{"compound": "Hf2PtSe3Te3", "space_group": "#8", "method": "r2SCAN+D3(BJ)", "cell volume per atom [Å3/atom]": 27}
{"compound": "Ba2LaNbO6", "space_group": "C2/m", "system": "+2% uniaxial strain along [010]", "observed": "unstrained Ba2LaNbO6 (C2/m): volume 16.10 Å³/atom (diffraction)", "method": "vdW-DF-C09", "cell volume per atom [Å3/atom]": 16}
{"compound": "ZrVGe", "space_group": "I4/mmm", "method": "GGA-PBEsol", "cell volume per atom [Å3/atom]": 16}
{"compound": "NiSn", "space_group": "#194", "observed": "volume 18.18 Å³/atom (diffraction)", "method": "GGA-PBEsol", "cell volume per atom [Å3/atom]": 17}